Relaxed structures from a DFT study of P on O's site in HfO2 (P21/c); threefold O site, P relaxed off the site

They can include metastable forms, forms that only their symmetry keeps from distorting, and reference structures, such as a clean host or a free molecule. Many lattices were held, and may come from another functional.

A supercell with the defect (24 Hf, 47 O and 1 P atoms, charge -1), relaxed in r2SCAN:
72
Lattice="5.95 -5.1583 -5.2013 5.95 5.1583 -5.2013 9.3195 0 5.1823" pbc="T T T"
Hf 12.792 0.18 -8.871
O 11.169 1.381 -7.948
O 11.651 -1.457 -7.783
O 8.445 0.85 -6.965
Hf 15.441 -0.279 -6.692
Hf 10.238 -0.189 -6.727
Hf 7.27 -2.77 -6.268
P 13.178 0.384 -6.341
Hf 7.281 2.368 -6.279
O 8.984 -1.71 -6.024
O 8.982 3.446 -6.017
O 15.933 1.242 -5.297
O 10.65 1.327 -5.275
O 11.228 -1.277 -5.09
O 16.469 -1.264 -5.097
O 6.204 -1.243 -5.1
O 6.203 3.915 -5.105
O 7.975 -3.422 -4.343
O 7.943 1.786 -4.326
Hf 14.857 -2.39 -4.156
Hf 9.716 -2.359 -4.124
O 12.9 2.039 -4.106
Hf 9.701 2.792 -4.081
Hf 14.767 2.788 -4.121
Hf 11.988 0.245 -3.793
Hf 6.823 0.213 -3.683
Hf 17.053 0.227 -3.678
O 13.711 -0.825 -3.494
O 18.764 -0.829 -3.46
O 8.549 -0.842 -3.426
O 8.615 4.381 -3.42
O 10.37 -3.848 -2.704
O 5.253 1.297 -2.729
O 10.339 1.295 -2.699
O 15.447 1.331 -2.725
O 5.733 -1.289 -2.515
O 10.858 -1.344 -2.519
O 15.975 -1.329 -2.514
O 10.959 3.766 -2.542
O 12.637 -4.34 -1.764
O 12.647 0.76 -1.791
O 2.457 0.862 -1.777
O 7.508 0.761 -1.745
Hf 14.398 -0.223 -1.561
Hf 4.171 -0.155 -1.524
Hf 9.3 -0.23 -1.538
Hf 11.498 -2.775 -1.09
Hf 11.53 2.296 -1.13
Hf 6.473 2.389 -1.105
Hf 6.266 -2.603 -1.013
O 13.245 -1.754 -0.873
O 8.399 3.111 -0.945
O 13.253 3.383 -0.895
O 8.109 -1.759 -0.829
O 15.011 -3.9 -0.139
O 9.973 1.184 -0.097
O 15.023 1.237 -0.144
O 4.859 1.292 -0.126
O 10.422 -1.275 0.082
O 5.267 -1.151 0.123
O 12.233 -3.4 0.811
O 12.228 1.711 0.797
O 7.117 1.819 0.843
Hf 13.941 2.769 1.035
Hf 13.95 -2.356 1.05
Hf 11.048 0.192 1.498
Hf 6.008 0.255 1.506
O 7.793 -0.702 1.709
O 12.772 -0.843 1.755
O 9.509 1.342 2.483
O 9.997 -1.342 2.688
Hf 8.44 -0.201 3.669

A supercell with the defect (48 Hf, 95 O and 1 P atoms, charge -1), relaxed in r2SCAN:
144
Lattice="-4.2297 10.3166 -5.1886 -4.2297 -10.3166 -5.1886 -6.8102 0 10.3962" pbc="T T T"
Hf -7.556 0.171 -8.839
O -8.703 -1.449 -7.748
O -6.885 -4.411 -6.939
Hf -10.125 -0.184 -6.706
Hf -7.943 -2.798 -6.285
P -7.155 0.42 -6.325
Hf -8.164 2.563 -6.183
O -6.035 -2.041 -6.116
O -6.332 3.449 -5.981
O -4.485 -9.079 -5.296
O -4.423 -3.976 -5.269
O -4.41 1.242 -5.274
O -4.479 6.398 -5.297
O -9.712 1.321 -5.249
O -9.112 -1.29 -5.078
O -7.282 -3.398 -4.352
Hf -5.568 -7.515 -4.115
Hf -5.531 -2.392 -4.129
Hf -10.639 -2.347 -4.111
O -7.476 2.042 -4.077
Hf -5.608 2.794 -4.093
Hf -5.555 7.931 -4.116
Hf -8.378 0.248 -3.76
Hf -3.337 -4.955 -3.661
Hf -8.456 -4.932 -3.688
Hf -3.324 0.223 -3.659
Hf -3.348 5.344 -3.676
Hf -8.434 5.407 -3.637
O -6.673 -0.84 -3.454
O -6.73 -5.98 -3.424
O -11.805 -0.839 -3.398
O -6.659 4.428 -3.435
O -4.962 -8.925 -2.73
O -10.018 -3.824 -2.702
O -4.913 -3.814 -2.699
O -10.015 1.328 -2.673
O -4.925 1.318 -2.707
O -4.894 6.45 -2.705
O -4.458 -6.418 -2.483
O -9.495 -1.324 -2.504
O -4.394 -1.327 -2.491
O -9.507 3.837 -2.452
O -4.427 3.794 -2.502
O -7.74 -4.293 -1.782
O -2.615 -4.307 -1.763
O -7.725 0.78 -1.753
O -2.615 0.838 -1.767
O -12.794 0.836 -1.737
O -7.707 6.008 -1.74
Hf -6.037 -5.316 -1.511
Hf -11.049 -0.21 -1.514
Hf -5.982 -0.221 -1.522
Hf -5.964 4.96 -1.518
Hf -8.88 -2.766 -1.082
Hf -3.779 -2.778 -1.082
Hf -8.841 2.343 -1.098
Hf -3.785 2.355 -1.084
Hf -8.85 7.545 -1.058
O -7.155 -6.864 -0.806
O -12.213 -1.753 -0.81
O -7.131 -1.751 -0.828
O -2.043 -1.736 -0.827
O -7.121 3.409 -0.845
O -2.043 3.396 -0.841
O -7.144 8.614 -0.821
O -10.43 -3.904 -0.1
O -5.355 -3.869 -0.111
O -10.422 1.249 -0.086
O -5.348 1.247 -0.111
O -10.425 6.403 -0.086
O -5.322 6.409 -0.113
O -9.924 -6.395 0.117
O -9.921 -1.242 0.095
O -4.843 -1.237 0.108
O -9.927 3.9 0.132
O -4.84 3.911 0.101
O -4.936 -6.31 0.162
O -8.137 -3.421 0.829
O -3.083 -3.385 0.838
O -8.123 1.737 0.82
O -3.07 1.753 0.82
O -8.139 6.894 0.835
O -8.176 -8.552 0.858
O -13.23 -3.424 0.862
O -13.228 1.721 0.892
Hf -6.437 -7.527 1.135
Hf -11.491 -2.377 1.091
Hf -6.405 -2.363 1.081
Hf -11.49 2.773 1.107
Hf -6.398 2.789 1.074
Hf -9.292 -4.942 1.529
Hf -9.268 0.211 1.507
Hf -4.186 0.212 1.532
Hf -9.289 5.368 1.528
O -7.584 -5.996 1.816
O -12.584 -0.812 1.78
O -7.543 -0.828 1.767
O -2.464 -0.823 1.764
O -12.657 4.295 1.81
O -7.561 4.309 1.775
O -10.867 -3.863 2.508
O -5.775 -3.817 2.507
O -10.839 1.296 2.517
O -5.767 1.336 2.495
O -10.855 6.478 2.51
O -10.351 -6.508 2.728
O -10.248 -1.413 2.664
O -5.267 -1.326 2.711
O -10.363 3.807 2.723
O -5.267 3.831 2.701
O -10.352 8.976 2.724
O -8.555 -4.329 3.435
O -8.561 0.831 3.428
O -3.457 0.851 3.426
O -8.565 5.986 3.437
Hf -11.924 -5.394 3.691
Hf -6.828 -5.384 3.709
Hf -11.729 -0.29 3.717
Hf -6.831 -0.217 3.685
Hf -11.931 4.932 3.7
Hf -6.828 4.944 3.679
Hf -9.695 -2.839 4.133
Hf -9.704 2.366 4.144
Hf -4.619 2.359 4.113
Hf -9.716 7.517 4.133
Hf -9.729 -7.968 4.153
O -8 -6.901 4.412
O -7.976 -1.752 4.379
O -7.98 3.421 4.381
O -6.199 1.245 5.089
O -10.787 -6.439 5.328
O -10.714 -1.267 5.324
O -5.696 -1.245 5.316
O -10.805 3.9 5.305
O -10.779 9.053 5.31
O -8.966 -3.441 6.039
O -8.956 1.734 6.039
Hf -7.256 -2.369 6.29
Hf -7.242 2.791 6.286
Hf -5.065 0.215 6.728
O -8.408 -0.844 6.981
O -8.412 4.307 6.967
O -6.625 1.322 7.7
Hf -7.688 -0.219 8.89

A supercell with the defect (24 Hf, 47 O and 1 P atoms, charge -1), relaxed in HSE06:
72
Lattice="5.9533 -5.1465 -5.1997 5.9533 5.1465 -5.1997 9.3196 0 5.1751" pbc="T T T"
Hf 12.796 0.172 -8.864
O 11.186 1.37 -7.947
O 11.648 -1.457 -7.78
O 8.458 0.857 -6.971
Hf 15.444 -0.286 -6.687
Hf 10.244 -0.192 -6.724
Hf 7.276 -2.767 -6.258
P 13.173 0.366 -6.332
Hf 7.287 2.359 -6.271
O 8.981 -1.699 -6.005
O 8.977 3.448 -5.998
O 15.942 1.234 -5.297
O 10.66 1.326 -5.275
O 11.225 -1.278 -5.085
O 16.469 -1.267 -5.092
O 6.198 -1.245 -5.092
O 6.199 3.901 -5.099
O 7.984 -3.429 -4.346
O 7.953 1.768 -4.334
Hf 14.862 -2.39 -4.155
Hf 9.717 -2.357 -4.122
O 12.908 2.03 -4.12
Hf 9.703 2.784 -4.081
Hf 14.773 2.779 -4.122
Hf 11.995 0.244 -3.794
Hf 6.826 0.209 -3.677
Hf 17.06 0.222 -3.675
O 13.711 -0.835 -3.486
O 8.544 -0.854 -3.412
O 18.761 -0.843 -3.447
O 8.611 4.359 -3.402
O 10.378 -3.846 -2.702
O 5.261 1.289 -2.727
O 10.349 1.288 -2.7
O 15.459 1.324 -2.727
O 5.726 -1.29 -2.507
O 10.852 -1.346 -2.515
O 15.972 -1.329 -2.511
O 10.955 3.756 -2.538
O 12.648 -4.32 -1.777
O 7.515 0.765 -1.754
O 12.659 0.768 -1.806
O 2.467 0.87 -1.786
Hf 14.399 -0.226 -1.564
Hf 4.172 -0.158 -1.523
Hf 9.301 -0.232 -1.54
Hf 11.5 -2.774 -1.088
Hf 11.533 2.286 -1.129
Hf 6.477 2.384 -1.1
Hf 6.274 -2.6 -1.006
O 13.238 -1.74 -0.861
O 8.403 3.103 -0.935
O 13.248 3.383 -0.885
O 8.111 -1.754 -0.823
O 15.021 -3.893 -0.144
O 9.984 1.178 -0.098
O 15.033 1.232 -0.148
O 4.868 1.287 -0.125
O 10.417 -1.277 0.084
O 5.262 -1.153 0.125
O 12.243 -3.409 0.797
O 12.239 1.689 0.781
O 7.124 1.803 0.833
Hf 13.951 -2.355 1.047
Hf 13.942 2.759 1.03
Hf 11.052 0.188 1.499
Hf 6.008 0.251 1.508
O 7.788 -0.712 1.718
O 12.766 -0.858 1.767
O 9.518 1.333 2.479
O 9.992 -1.341 2.689
Hf 8.438 -0.204 3.663

A supercell with the defect (24 Hf, 47 O and 1 P atoms, charge -1), relaxed in PBEsol:
72
Lattice="5.9388 -5.1564 -5.1834 5.9388 5.1564 -5.1834 9.2859 0 5.1461" pbc="T T T"
Hf 12.752 0.18 -8.841
O 11.156 1.388 -7.906
O 11.634 -1.458 -7.771
O 8.429 0.835 -6.926
Hf 15.399 -0.28 -6.679
Hf 10.228 -0.198 -6.702
P 13.121 0.336 -6.292
Hf 7.265 2.357 -6.253
Hf 7.253 -2.779 -6.24
O 8.973 -1.728 -6.015
O 8.972 3.429 -6.003
O 15.88 1.237 -5.282
O 10.615 1.317 -5.25
O 11.203 -1.288 -5.077
O 16.434 -1.263 -5.095
O 6.196 -1.242 -5.087
O 6.197 3.913 -5.095
O 7.947 -3.41 -4.314
O 7.918 1.8 -4.297
Hf 9.691 -2.359 -4.11
Hf 14.829 -2.387 -4.149
O 12.861 2.04 -4.1
Hf 9.681 2.796 -4.068
Hf 14.731 2.781 -4.118
Hf 11.948 0.243 -3.78
Hf 6.803 0.218 -3.668
Hf 17.006 0.227 -3.676
O 13.68 -0.822 -3.495
O 18.726 -0.814 -3.475
O 8.533 -0.828 -3.429
O 8.594 4.397 -3.417
O 10.337 -3.845 -2.693
O 5.24 1.304 -2.706
O 10.307 1.293 -2.688
O 15.404 1.327 -2.719
O 5.725 -1.291 -2.513
O 10.834 -1.345 -2.522
O 15.94 -1.334 -2.525
O 10.93 3.765 -2.545
O 12.596 -4.354 -1.759
O 2.444 0.84 -1.753
O 12.61 0.751 -1.786
O 7.482 0.744 -1.727
Hf 14.363 -0.232 -1.569
Hf 4.171 -0.163 -1.517
Hf 9.273 -0.241 -1.536
Hf 11.46 -2.782 -1.095
Hf 11.485 2.29 -1.135
Hf 6.457 2.39 -1.103
Hf 6.243 -2.625 -1.015
O 8.395 3.091 -0.963
O 8.093 -1.794 -0.854
O 13.211 -1.769 -0.892
O 13.217 3.368 -0.916
O 14.974 1.232 -0.15
O 14.959 -3.906 -0.141
O 9.939 1.175 -0.097
O 4.845 1.285 -0.117
O 10.391 -1.278 0.067
O 5.259 -1.157 0.113
O 12.19 -3.386 0.808
O 12.18 1.721 0.795
O 7.096 1.831 0.843
Hf 13.913 -2.349 1.03
Hf 13.899 2.767 1.01
Hf 11.007 0.189 1.486
Hf 5.986 0.258 1.492
O 12.741 -0.83 1.723
O 7.772 -0.697 1.679
O 9.473 1.34 2.473
O 9.967 -1.351 2.659
Hf 8.414 -0.211 3.642
